DFT results

CdHg3Zn4S8 (P3m1), neutral Zn vacancy (site 4 of 4), 48-atom cell | r2SCAN (remark: doubtful: the moment doesn't fit the electron count, so bands are partly filled on this k-mesh) | calculated largest energy gap near the Fermi level: 0.704 eV | calculated energy gap between occupied and unoccupied states: 0.000 eV
Bi$_3$O$_4$Br (No. 123), substitutional Pb impurity at the Bi site (8-fold site), 1/12 substitution | vdW-DF | calculated largest energy gap near the Fermi level: 0.478 eV | calculated energy gap between occupied and unoccupied states: 0.170 eV
CaSnBr$_4$ (No. 12), neutral Ca interstitial, 36 atoms per supercell | r2SCAN+rVV10 | calculated largest energy gap near the Fermi level: 1.489 eV | calculated energy gap between occupied and unoccupied states: 1.245 eV
In$_2$Al$_4$PSb$_5$ (No. 1) | MS1 | calculated largest energy gap near the Fermi level: 0.685 eV | calculated energy gap between occupied and unoccupied states: 0.685 eV
RbSr2O6I (R-3), S substituting for I, 1 in 4 | r2SCAN | calculated largest energy gap near the Fermi level: 2.540 eV | calculated energy gap between occupied and unoccupied states: 0.243 eV
YInZnS$_3$ (No. 63) | PBEsol | calculated largest energy gap near the Fermi level: 1.671 eV | calculated energy gap between occupied and unoccupied states: 1.671 eV
CrO2F2 (P21/c), Se substituting for O (site 1 of 2), 1 in 16 | PBE0 (remark: doubtful: a label or description may not fit the structure that was computed) | calculated largest energy gap near the Fermi level: 2.725 eV | calculated energy gap between occupied and unoccupied states: 2.725 eV
LaInOSe$_2$ (No. 39), neutral Se-site vacancy (next to 1 In), 30 atoms per supercell | r2SCAN+D4 | calculated largest energy gap near the Fermi level: 1.255 eV | calculated energy gap between occupied and unoccupied states: 1.255 eV
Ti$_2$Sn$_3$S$_6$Se$_4$ (No. 156), neutral antisite Se on the S sublattice (site 4 of 6), 45 atoms per supercell | r2SCAN+D3(BJ) | calculated largest energy gap near the Fermi level: 0.325 eV | calculated energy gap between occupied and unoccupied states: 0.325 eV
half-Heusler TiPtGe, substitutional W impurity at the Ti site, 1/8 substitution | OFR2 (remark: doubtful: the moment doesn't fit the electron count, so bands are partly filled on this k-mesh) | calculated largest energy gap near the Fermi level: 0.706 eV | calculated energy gap between occupied and unoccupied states: 0.000 eV
TiS$_3$ (No. 11) | PBE0-1/3 | calculated largest energy gap near the Fermi level: 2.346 eV | calculated energy gap between occupied and unoccupied states: 2.346 eV; vs observed: band gap = 0.9 eV (77 K, photocurrent spectroscopy)
LiNbO3-type ZnSnO$_3$, substitutional Bi impurity at the Zn site, 1/8 substitution | HSE06 | calculated largest energy gap near the Fermi level: 2.142 eV | calculated energy gap between occupied and unoccupied states: 0.000 eV; vs observed: undoped ZnSnO3 (R3c): band gap = 3.4 eV
Cd2HgTe3 (C2), neutral Te vacancy (4-fold site), 24-atom cell | HSE06 | calculated largest energy gap near the Fermi level: 0.682 eV | calculated energy gap between occupied and unoccupied states: 0.682 eV
W$_3$Se$_2$Te$_4$ (No. 187), neutral Te-site vacancy (site 1 of 2), 36 atoms per supercell | RS-DDH (remark: doubtful) | calculated largest energy gap near the Fermi level: 0.590 eV | calculated energy gap between occupied and unoccupied states: 0.590 eV
Ba$_2$PN$_3$ (No. 2), substitutional Sr impurity at the Ba site (11-fold site), 1/12 substitution | DD-r2SCANH+SOC | calculated largest energy gap near the Fermi level: 3.464 eV | calculated energy gap between occupied and unoccupied states: 3.464 eV
Cd$_2$P$_2$O$_7$ (No. 2), neutral P-site vacancy (site 2 of 2), 44 atoms per supercell | HSE06 | calculated largest energy gap near the Fermi level: 3.446 eV | calculated energy gap between occupied and unoccupied states: 3.446 eV | cell spin magnetic moment: 3 μ_B | maximum local spin moment: 0.887 μ_B
In$_2$Al$_6$AsSb$_7$ (No. 156) | HSE06 | calculated largest energy gap near the Fermi level: 0.613 eV | calculated energy gap between occupied and unoccupied states: 0.613 eV
metacinnabar (HgS), substitutional Zr impurity at the Hg site, doped with 25% zirconium | LDA (VWN) | calculated largest energy gap near the Fermi level: 0.506 eV | calculated energy gap between occupied and unoccupied states: 0.000 eV; vs observed: HgS (F-43m): optical gap = 0.54 eV (film, absorption edge from transmission and reflection)
Mg$_2$ZrO$_4$ (No. 12) | HSE06 | calculated largest energy gap near the Fermi level: 5.600 eV | calculated energy gap between occupied and unoccupied states: 5.600 eV
LaYSc$_2$O$_6$ (No. 31) | HSE06 | calculated largest energy gap near the Fermi level: 6.118 eV | calculated energy gap between occupied and unoccupied states: 6.118 eV
HfSn$_3$S$_6$Se$_2$ (No. 156) | LDA | calculated largest energy gap near the Fermi level: 0.334 eV | calculated energy gap between occupied and unoccupied states: 0.334 eV
LiNbO$_2$ (No. 194), substitutional Si impurity at the O site, 1/16 substitution | B3PW91 | calculated largest energy gap near the Fermi level: 1.486 eV | calculated energy gap between occupied and unoccupied states: 0.843 eV
Mg$_2$SiO$_4$ (No. 164), substitutional Pt impurity at the Mg site (site 2 of 2), doped with 6.25% platinum | r2SCAN | calculated largest energy gap near the Fermi level: 1.793 eV | calculated energy gap between occupied and unoccupied states: 1.793 eV; vs observed: undoped Mg2SiO4 (forsterite, Pnma): optical gap = 7.5 eV (single crystal, onset of absorption, possibly excitonic, band gap may be higher, optical transmission)
ilmenite NiTiO$_3$, substitutional Ta impurity at the Ni site, 1/8 substitution | BEEF-vdW (remark: not the ground state) | calculated largest energy gap near the Fermi level: 0.865 eV | calculated energy gap between occupied and unoccupied states: 0.000 eV
Rb3PtH5 (P4/mbm), neutral H vacancy (6-fold site), 36-atom cell | HSE06 | calculated largest energy gap near the Fermi level: 2.765 eV | calculated energy gap between occupied and unoccupied states: 0.675 eV | cell spin magnetic moment: 1 μ_B | maximum local spin moment: 0.020 μ_B
In$_4$Se$_3$S, substitutional Ga impurity at the In site (site 1 of 4) in a sheet, doped with 6.25% gallium | HSE06 | calculated largest energy gap near the Fermi level: 2.339 eV | calculated energy gap between occupied and unoccupied states: 2.339 eV
MgY$_2$SiO$_6$ (No. 148), neutral Mg-site vacancy, 40 atoms per supercell | RS-DDH | calculated largest energy gap near the Fermi level: 6.436 eV | calculated energy gap between occupied and unoccupied states: 0.997 eV | cell spin magnetic moment: 2 μ_B | maximum local spin moment: 0.282 μ_B
Ag2SO3 (P21/c), Ga substituting for S, 1 in 8 | r2SCAN+rVV10 | calculated largest energy gap near the Fermi level: 1.408 eV | calculated energy gap between occupied and unoccupied states: 0.069 eV; vs observed: undoped Ag2SO3 (P21/c): optical gap = 3.31 eV (powder, UV-vis diffuse reflectance)
Ca2Nb2O7 (C2/m), Na substituting for Ca, 1 in 6 | optB88-vdW | calculated largest energy gap near the Fermi level: 4.018 eV | calculated energy gap between occupied and unoccupied states: 0.000 eV; vs observed: undoped Ca2Nb2O7 (phase not stated): band gap = 4.3 eV (powder)
Cd$_6$HgTe$_7$ (No. 160) | rMS-RPBEl | calculated largest energy gap near the Fermi level: 0.416 eV | calculated energy gap between occupied and unoccupied states: 0.416 eV
Fr2Na3Br5 (C2/m), neutral O interstitial, 30-atom cell | HSE06 (remark: doubtful) | calculated largest energy gap near the Fermi level: 2.690 eV
ZrSnSe$_4$, 2D sheet | HSE12s | calculated largest energy gap near the Fermi level: 1.179 eV | calculated energy gap between occupied and unoccupied states: 1.179 eV